Ra5Ta4O15 (P-3m1)
functional: HSE06
cell volume per atom: 15.0 Å³/atom

Sc3SbSe2 (C2/c)
functional: r²SCAN
average interband ε_2 from 800 to 2500 nm: 6.0
volume-normalized absorption cross-section of a small spherical particle in water, averaged over λ = 700–1350 nm: 17.6 μm² per μm³
volume-normalized absorption cross-section of a small spherical particle in water, averaged over λ = 400–700 nm: 15.3 μm² per μm³

CuHg2BSe4 (I-42m)
functional: HSE06
calculated E_gap: 0.81 eV

NiAsO3 (P21/c), temperature: 300
functional: GGA-PBEsol
four-phonon scattering fraction for heat-carrying phonons at 300 K (BTE, PBEsol): 8.2 %
MFP above which phonons contribute half of κ_L at 300 K from the Boltzmann transport equation with PBEsol: 11.1 nm

RbNb4HO5 (P4/mmm)
functional: r²SCAN
density ρ: 6.23 g/cm^3
decomposition energy (negative if stable): -11 meV per atom
cohesive energy: 6.03 eV per atom
density of states at the Fermi level: 0.17 per eV per atom

Mg2HgTe3 (Cc)
functional: r²SCAN
net magnetic moment μ: 0.00 μB/atom

Ca5Nb4O15 (P-3c1)
functional: HSE06
ΔH_f: -3.03 eV per atom

Y2FeAl3 (R-3m)
functional: r²SCAN
max. atomic moment: 2.82 μ_B
magnetization: 0.26 T
modulus of the electron spin polarization P(E_F): 3 %
lowest energy among non-FM spin configurations, referenced to FM: 4 meV per magnetic atom

melilite-type Ba2MgSi2O7
functional: Boltzmann equation in r²SCAN
coherence fraction κ_C/(κ_P + κ_C) at 300 K from r2SCAN BTE calculations: 10.86 %
lattice thermal conductivity anisotropy ratio κ_max/κ_min at 300 K (BTE, r2SCAN): 1.52
worst-direction phonon thermal conductivity k_ph at 300 K (Boltzmann transport, r2SCAN): 2.69 W/(m K)
mode-averaged phonon linewidth normalized by frequency at 300 K with the r2SCAN meta-GGA: 2.0 %
isotropic average of the lattice thermal conductivity tensor at 300 K (Boltzmann transport, r2SCAN meta-GGA): 3.63 W/(m K)

Mg2GaSbN4 (Pmn21)
functional: G0W0 with spin-orbit coupling
calculated E_gap: 3.01 eV

TlTcO3 (Pm-3m)
functional: r²SCAN
bulk modulus K: 198 GPa

CsSH (I4/m)
functional: a thermal average over PBEsol's bands (fitted to HSE06's)
conductivity effective mass of electrons: 0.62 m₀

Nb4InC2 (Cmcm)
functional: linear response in PBEsol
total EPC strength: 0.52

mu-Nb6Fe7 (R-3m)
functional: r²SCAN, for the best-conducting or the mean polarisation
remark: above a zero of ε1 at 1.08 eV that is too damped to count
lowest plasmon energy for the most conductive or the average polarisation: 9.86 eV

Ba2GeTe2Se2 (P21/m)
functional: r²SCAN+rVV10
density ρ: 5.34 g/cm^3
decomposition energy (negative if stable): -10 meV per atom
cohesive energy: 4.16 eV per atom

Pr4GaSe3 (R-3m), spin-orbit: if heavy
functional: anisotropic Eliashberg theory in r²SCAN
anisotropic Migdal–Eliashberg critical temperature T_c (r²SCAN, SOC-corrected where applicable): 1.3 K

Y2Ni3Rh (R-3m)
functional: r²SCAN
root-mean-square Fermi speed ⟨v_F²⟩^(1/2): 2.84 10⁵ m/s
ħω_p,a: 3.70 eV
Drude plasma frequency for E ∥ b: 3.70 eV
plasma energy along the c direction: 3.69 eV

BiBO3 (P21/c)
functional: strained cells' levels (r²SCAN, without spin-orbit coupling)
hole deformation potential: 1.5 eV

GaAl2N3 (Cmc21)
functional: G0W0 with spin-orbit coupling
calculated E_gap: 5.37 eV
experimental value: GaAl2N3 (alloy, P63mc): band gap 4.87 eV (film, optical transmittance and reflectance)

ZrSnSe4 (Imm2)
functional: r²SCAN+rVV10
r2SCAN Boltzmann-transport lattice thermal conductivity κ_l along the best-conducting direction at 300 K: 5.25 W/(m K)

Ru3AlSi2 (P4/mmm)
functional: r²SCAN
net magnetic moment μ: 0.00 μB/atom

chalcopyrite CuAlSe2 (I-42d), temperature: 300, mass of: Se, mass: 127.6
functional: Boltzmann equation in r²SCAN, with Se's mass set to 127.6
share of κ_lat due to interband phonon tunnelling at 300 K (r2SCAN, Boltzmann equation, mass substitution on one element): 1.45 %
four-phonon contribution to the total scattering rate of heat-carrying phonons at 300 K with one element's mass modified (BTE, r2SCAN): 18.8 %
phonon mean free path at 50% cumulative lattice thermal conductivity at 300 K (BTE, r2SCAN, one element's mass changed): 142.8 nm
lattice thermal conductivity along the a axis at 300 K from the Boltzmann transport equation in r2SCAN with the atomic mass of one element changed: 7.28 W/(m K)
r2SCAN lattice thermal conductivity κ_lat in the b direction at 300 K from the Boltzmann transport equation with one element's mass altered: 7.28 W/(m K)
lattice thermal conductivity along the c axis at 300 K (BTE, r2SCAN, one element's mass modified): 7.67 W/(m K)

Sr2Zr7O16 (R-3), temperature: 300
functional: HSE06
phonon thermal conductivity along c at 300 K from Boltzmann transport calculations with the HSE06 hybrid functional: 6.40 W/(m K)

BaCd2O3 (010) surface (Imm2)
functional: r²SCAN
surface energy: 0.81 J m⁻²